First-principles data

According to PET-OMat-S (machine-learned potential), α-GeTe (R3m) has an atomic volume of 28.3 Å3/atom. Experiment gives GeTe (Fm-3m) a volume of 26.81 Å³/atom (diffraction).
At the DFT (LDA) level, K3InCl6 (Fm-3m) (at 4.5 GPa) shows an atomic volume of 25.9 Å3/atom. In the lab, K3InCl6 (P21/c) at ambient pressure shows a volume of 27.65 Å³/atom (295 K, diffraction).
At the PET-MAD-S 1.6 (machine-learned potential) level, Ti3MoSi4 (Pm) ([010] axis strained uniaxially by +1%) shows an atomic volume of 14.5 Å3/atom.
According to MACE-MPA-0 (machine-learned potential), Ge2Sc2Se2Te3 (Cm) has an atomic volume of 27.7 Å3/atom.
At the r²SCAN+rVV10 level, HfSSe (P-3m1) shows an atomic volume of 23.7 Å3/atom.
According to DFT-PBE, LaYSc2O6 (P-3m1) ((0001)-plane biaxial strain: -0.5%) has an atomic volume of 14.4 Å3/atom.
At the DFT-r2SCAN level, Ti2VMoN2 (Imm2) shows an atomic volume of 11.9 Å3/atom.
According to TPSS, NbTaC2 (P4/mmm) has an atomic volume of 11.3 Å3/atom.
At the PET-OMAD-S (machine-learned potential) level, Ta3CN2 (Pmm2) shows an atomic volume of 11.5 Å3/atom.
According to DFT-PBE, In2GaP3 (C2221) has an atomic volume of 24.4 Å3/atom.
According to DFT-PBEsol, fluorite TiO2 has an atomic volume of 9.1 Å3/atom. When TiO2 (P42/mnm) is measured, the volume is 10.38 Å³/atom (diffraction).
According to PET-MAD-S 1.6 (machine-learned potential), Zn3CTe (Pmmm) has an atomic volume of 17.3 Å3/atom.
According to WC, TaCuAl2 (I4/mmm) has an atomic volume of 15.2 Å3/atom.
At the DFT (LDA) level, MnCoSb2As2 (Pm) (remark: doubtful) shows an atomic volume of 17.3 Å3/atom.
At the Stillinger-Weber (force field) level, Cd2Zn2S3Se (P3m1) ([0001] axis strained uniaxially by +1.5%) shows an atomic volume of 23.3 Å3/atom.
At the DFT-r2SCAN level, Zr2CN (P4/mmm) ([100] axis strained uniaxially by +2.25%) shows an atomic volume of 12.7 Å3/atom.
According to PET-OMat-S (machine-learned potential), Co2Ni2GeSi3 (Pm) has an atomic volume of 12.3 Å3/atom.
At the vdW-DF-C09 level, IrRhNiAl3 (P3m1) shows an atomic volume of 13.1 Å3/atom.
According to DFT-PBEsol, Ti4Co5Ni (P4/mmm) ((110)-plane biaxial strain: -1%) has an atomic volume of 12.0 Å3/atom.
At the PET-OMAD-S (machine-learned potential) level, Cu3Au-type Pt3Cd shows an atomic volume of 15.7 Å3/atom.
According to DFT-r2SCAN, ZnVAsO6 (Cm) has an atomic volume of 11.9 Å3/atom.
At the DFT-PBEsol level, K2TaNbO6 (Fm-3m) shows an atomic volume of 12.6 Å3/atom.
According to PET-OMAD-S (machine-learned potential), Ge3SSeTe (Cm) ([001] axis strained uniaxially by +2.4%) has an atomic volume of 23.4 Å3/atom.
According to optB88-vdW, 1T-TiSe2 (at 4.5 GPa) has an atomic volume of 20.7 Å3/atom. When TiSe2 (P-3m1) at ambient pressure is measured, the volume is 21.60 Å³/atom (diffraction).